DFT results

With PBEsol, we obtain for CuO (P42/mmc) (+2% uniaxial strain along [100]) a volume per atom of 10.8 A^3/atom. Measurements on unstrained CuO (C2/c) find a volume of 10.13 Å³/atom (diffraction).

Calculations on ordered Ta1.5Nb0.5O5 (#38) (-1.6% (001) biaxial strain) with PBEsol yield a strain-induced change in total energy of 4.950 meV/atom and a mean in-plane normal stress in the tension-positive convention of -2.640 GPa.

With r2SCAN, we obtain for LuPtSn intermetallic (#189) (+2% (0001) biaxial strain) a computed E_g of 0.00 eV.

Calculations on K2HF (#123) with r2SCAN yield a frequency of the lowest Γ-point optical mode (negative values denote imaginary frequencies) of 91.53 cm^-1, an average high-frequency dielectric constant of 2.243, a n_∞ (orientational average) of 1.498 and a birefringence Δn (n_e − n_o) of -0.008.

With WC, we obtain for TiSiC2 (P3m1) (+2.4% biaxial strain in the (0001) plane) a computed direct band gap of 1.255 eV.

With SevenNet-0 (machine-learned potential), we obtain for cadmium copper sulfide (CdCu3S4) (#156) a volume per atom of 19.4 A^3/atom.

With PBEsol, we obtain for ordered In0.6Ga0.4Sb (#8) a ΔE_f of -0.08 eV/atom.

With PBEsol, we obtain for ScNbSn4 intermetallic (#97) (+0.75% (110) biaxial strain) a volume per atom of 23.1 A^3/atom.

With PBE, we obtain for strontium titanium tin oxide (Sr2TiSnO6) (#123) (shear strain of +6.75% between the [110] and [001] directions) a computed E_g of 2.51 eV.

With PBEsol, we obtain for In6PAs5 (Cm) a ΔE_f of -0.19 eV/atom.

With r2SCAN, we obtain for CdV2P4O14 (#2) a net magnetization of 0.19 μB per atom.

Calculations on a 2D slab of SnO (tin(II) oxide) (with the lattice vectors of CdO) with PBE yield a computed direct band gap of 2.274 eV.

With r2SCAN, we obtain for potassium mercury tin chloride (K2HgSnCl6) (#123) a D(E) averaged from about 0.2 eV below to about 0.2 eV above E_F of 0.068 states/eV per atom.

Calculations on LaInSeTe (#160) (with the lattice vectors of LaInSTe) with HSE06@PBE yield a computed direct band gap of 1.635 eV.

With PBE, we obtain for Sr2Ta2O7 (strontium pyrotantalate) (#227) a B_0 of 153 GPa.

Calculations on NbW (Cmmm) with SevenNet-0 (machine-learned potential) yield a B_0 of 248 GPa.

With MACE-MPA-0 (machine-learned potential), we obtain for silver lithium copper sulfide (AgLi2CuS2) (#187) a volume per atom of 16.7 A^3/atom.

Calculations on fcc elemental iron with PBE (remark: not the ground state) yield a mean Fermi speed of 3.747 10⁵ m/s, an electron spin polarization in an energy window around E_F of 15.15 %, a G_H of 142.2 GPa, a Young's modulus (Voigt–Reuss–Hill average) of 349.9 GPa, an elastic stiffness c44 of 187.1 GPa and a largest single-site spin moment (m_max) of 1.050 μ_B. Experiment gives Fe (Fm-3m) a Young's modulus of 120 GPa (austenite (fcc), 1185 K, dynamic technique), a C44 of 77 GPa (γ (fcc), single crystal, 1428 K, adiabatic, approximate) and an ordered moment of 0.7 μB (fcc, for Fe, metastable fcc phase). Experiment gives Fe (Im-3m) a shear modulus of 81.4 GPa (polycrystal, 293 K, soft).

With PET-OMat-S (machine-learned potential), we obtain for CdZr2NiIn (Cmmm) a G_H of 44.49 GPa, a Young's modulus (Voigt–Reuss–Hill average) of 115.5 GPa, a polycrystalline Poisson's ratio ν (Hill average) of 0.298, a polycrystalline longitudinal sound velocity of 4.456 km s⁻¹, a v_t (polycrystal) of 2.392 km s⁻¹ and an elastic-constant Debye temperature T_D of 292.9 K.

Calculations on GeHf3O8 (#5) (shear strain of +2.25% between the [001] and [010] directions) with WC (remark: doubtful: it includes the strain energy of another functional's geometry) yield a strain-induced change in total energy of 0.811 meV/atom.

With PET-OMat-S+D3(BJ) (machine-learned potential), we obtain for PbZrO3 (lead zirconium oxide) (#62) (+3% uniaxial strain parallel to [010]) a volume per atom of 14.3 A^3/atom. Experiment gives unstrained PbZrO3 (Pbam) a volume of 14.27 Å³/atom (100 K, diffraction).

Calculations on a 2D slab of SnGeBi4S8 with PW91 yield an effective mass of electrons of 0.16 m0.

With MACE-MPA-0 (machine-learned potential), we obtain for tantalum molybdenum carbide (Ta3Mo2C5) (#71) (+2% (100) biaxial strain) a strain-induced change in total energy of 17.08 meV/atom and a mean in-plane normal stress in the tension-positive convention of 12.09 GPa.

With MACE-MPA-0 (machine-learned potential), we obtain for TaWCo3Cu intermetallic (#160) a frequency of the lowest Γ-point optical mode (negative values denote imaginary frequencies) of 19.78 cm^-1.

With LDA, we obtain for CuAu-ordered GaAlN2 (P-4m2) (-3% uniaxial strain along [001]) a volume per atom of 10.6 A^3/atom.

Calculations on a 2D slab of ordered SnSe1.5Te0.5 with PBE (remark: doubtful) yield an IP of 5.34 eV.

With PBE0@PBE, we obtain for ordered Mg0.5Zn0.5O (#26) (-2% uniaxial strain parallel to [100]) a computed E_g of 4.61 eV. As measured, Mg0.5Zn0.5O (alloy) has a band gap of 4.5 eV (film, metastable solid solution).

With MACE-MPA-0 (machine-learned potential), we obtain for magnesium rhenium nitride (Mg4ReN4) (#215) a frequency of the lowest Γ-point optical mode (negative values denote imaginary frequencies) of 91.43 cm^-1.

Calculations on NbSiC2 (#115) with PET-OMat-S (machine-learned potential) yield a ΔE_f of 0.20 eV/atom.

Calculations on La2ScTiO6 (P4/mmm) with SevenNet-0 (machine-learned potential) yield a volume per atom of 12.9 A^3/atom.

Calculations on α-bismuth triselenide (+2% (0001) biaxial strain) with LDA yield a strain-induced change in total energy of 5.484 meV/atom and a mean in-plane normal stress in the tension-positive convention of 1.679 GPa.

With MACE-MPA-0 (machine-learned potential), we obtain for Sn3C2Ge (Cm) a B_0 of 91 GPa.